According to DFT (r2SCAN), Sr₅Pd₂Sn (#69) has a lattice constant a of 11.79 Å, a unit cell dimension b of 11.79 Å and a lattice parameter c of 15.37 Å.

At the DFT (r2SCAN) level, Sr₄Zr₄O₁₁ (#1) shows a lattice constant a of 5.813 Å, a unit cell dimension b of 5.829 Å and a lattice parameter c of 8.219 Å.

According to DFT-PBEsol, MnFeGe (#63) has a lattice constant a of 4.042 Å, a unit cell dimension b of 6.999 Å, a lattice parameter c of 4.951 Å, a density of 8.698 g cm⁻³, an average nearest-neighbor distance ⟨dNN⟩ of 2.381 Å and a mean interatomic distance between iron and its 11 nearest neighbouring atoms of 2.527 Å.

At the DFT (r2SCAN) level, In substituting for Ga (site 2 of 2) in CaGa4O7 (C2/c) (1 in 8) shows a lattice constant a of 13.15 Å, a unit cell dimension b of 9.240 Å, a lattice parameter c of 5.675 Å, a ⟨d⟩ from the doped site to its 4 NNs of 2.038 Å and a lattice volume change on a per-atom basis of 2.832 %.

According to DFT (r2SCAN), InGaWO₆ (#113) has a lattice constant a of 4.690 Å and a lattice parameter c of 9.255 Å.

At the DFT (r2SCAN) level, substitutional aluminum on the silver site (Al(Ag)) in chalcopyrite silver indium sulfide (#122) (1 in 8) shows a lattice constant a of 5.921 Å, a lattice parameter c of 11.28 Å, a ⟨d⟩ from the doped site to its 4 NNs of 2.273 Å and a lattice volume change on a per-atom basis of 0.381 %.

According to DFT (r2SCAN), orthorhombic palladium monogermanide has a lattice constant a of 5.750 Å, a unit cell dimension b of 3.578 Å, a lattice parameter c of 6.275 Å, a density of 9.212 g cm⁻³, an average nearest-neighbor distance ⟨dNN⟩ of 2.492 Å and a shortest interatomic distance of 2.492 Å. In the lab, PdGe (Pnma) shows a = 5.782, b = 3.481, c = 6.259 Å (on the paper's own axes).

According to DFT (r2SCAN), MgNiO₃ (#148) has a lattice constant a of 4.878 Å and a lattice parameter c of 13.52 Å.

At the DFT (r2SCAN) level, substitutional germanium on the aluminum site (Ge(Al)) in SrAl₂Te₄ (#66) (1 in 8) shows a lattice constant a of 6.782 Å, a unit cell dimension b of 11.86 Å, a lattice parameter c of 11.88 Å, a ⟨d⟩ from the doped site to its 4 NNs of 2.733 Å and a lattice volume change on a per-atom basis of 0.225 %.

According to DFT (r2SCAN), Si substituting for Sb in Hf2Sb (I4/mmm) (1 in 16) has a lattice constant a of 3.681 Å, a lattice parameter c of 9.523 Å, a ⟨d⟩ from the doped site to its 10 NNs of 3.001 Å and a lattice volume change on a per-atom basis of -0.769 %.

At the DFT (r2SCAN) level, substitutional vanadium on the germanium site in Ti₄Co₇Ge₆ (#229) (1 in 12) shows a lattice constant a of 7.584 Å, a ⟨d⟩ from the doped site to its 5 NNs of 2.477 Å and a lattice volume change on a per-atom basis of -0.249 %.

At the DFT (r2SCAN) level, NbNi2Al (P4/mmm) shows a lattice constant a of 2.771 Å and a lattice parameter c of 6.695 Å.